{"compound": "Zr5RhZn4", "space_group": "P4/mmm", "method": "r2SCAN", "density of states within about 0.2 eV of the Fermi energy [states/eV per atom]": 0.475}
{"compound": "triclinic At1 Cd4 Cl7", "space_group": "P1", "method": "optPBE-vdW", "remark": "doubtful: it includes the strain energy of another functional's geometry", "heat of formation [eV per atom]": -1.1}
{"compound": "tetragonal Cu1 Hf1 Pd1 Pt1", "space_group": "I-4m2", "system": "(100) face, d_slab = 7.9 Å", "method": "HSE06", "remark": "doubtful: it includes the strain energy of another functional's geometry", "γ_surf [J m⁻²]": 2.1}
{"compound": "PtTe2", "space_group": "P63mc", "system": "sheet, 3 layers", "method": "HSE06+D3(BJ)", "calculated band-gap energy [eV]": 0.0, "expt.": "PtTe2 (1T monolayer, P-3m1): band gap 0.51 eV (monolayer, film, scanning tunneling spectroscopy)"}
{"compound": "orthorhombic Ba1 Cd1 O2", "space_group": "Pnma", "system": "(001) face, d_slab = 6.0 Å", "method": "SevenNet-l3i5 (machine-learned potential)", "γ_surf [J m⁻²]": 0.6}
{"compound": "tetragonal ordered In0.2Al0.8Sb", "space_group": "I-4", "system": "(100) face, d_slab = 9.8 Å", "method": "r2SCAN", "electron affinity [eV]": 4.2}
{"compound": "orthorhombic Mo1 O8 V1 W2", "space_group": "Cmmm", "system": "(010) face, d_slab = 10.2 Å", "method": "PBEsol+DMFT", "calculated band-gap energy [eV]": 0.0}
{"compound": "monoclinic Ag1 B1 S2", "space_group": "C2/c", "method": "BEEF-vdW", "remark": "doubtful: it includes the strain energy of another functional's geometry", "heat of formation [eV per atom]": -0.3}
{"compound": "trigonal Co2 Cu1 Ni2", "space_group": "P-3m1", "system": "(10-10) face, d_slab = 6.4 Å", "method": "HSE06", "calculated band-gap energy [eV]": 0.0}
{"compound": "Mn4Co8ZnIn3", "space_group": "Pm-3m", "method": "LDA", "total magnetic moment per atom [μB/atom]": 1.0}
{"compound": "hexagonal Bi1 Cs4 Rb2 Sb1", "space_group": "P-6m2", "system": "neutral vacancy on the rubidium sublattice (VRb) (9-fold site), supercell of 32 atoms", "method": "PBEsol", "density of states within about 0.4 eV of the Fermi energy [states/eV per atom]": 1.067}
{"compound": "ζ-V4C3", "system": "(11-20) face, d_slab = 7.2 Å", "method": "HSE06", "remark": "doubtful: it includes the strain energy of another functional's geometry", "γ_surf [J m⁻²]": 3.5}
{"compound": "monoclinic ordered PbS0.75Te0.25", "space_group": "Cm", "method": "HSE06", "calculated max. energy gap near E_F [eV]": 0.751, "calculated E_LUMO − E_HOMO [eV]": 0.751}
{"compound": "tetragonal In3 Mo1 Pt12", "space_group": "P4/mmm", "method": "rVV10", "density of states within about 0.4 eV of the Fermi energy [states/eV per atom]": 0.671}
{"compound": "orthorhombic Ba1 Br1 Cl1", "space_group": "Pnma", "system": "neutral vacancy on the bromine sublattice (VBr), supercell of 24 atoms", "method": "LDA", "remark": "doubtful", "net spin magnetic moment per cell [μB]": 0.037, "largest atomic spin magnetic moment [μB]": 0.011}
{"compound": "tetragonal As4 Co3 La2 Pt1", "space_group": "P-4m2", "system": "neutral lanthanum-on-cobalt antisite (LaCo) (4-fold site), vs. pure elements, 30 atoms/cell", "method": "r2SCAN", "remark": "doubtful: it includes the strain energy of another functional's geometry", "defect formation energy [eV]": 0.9}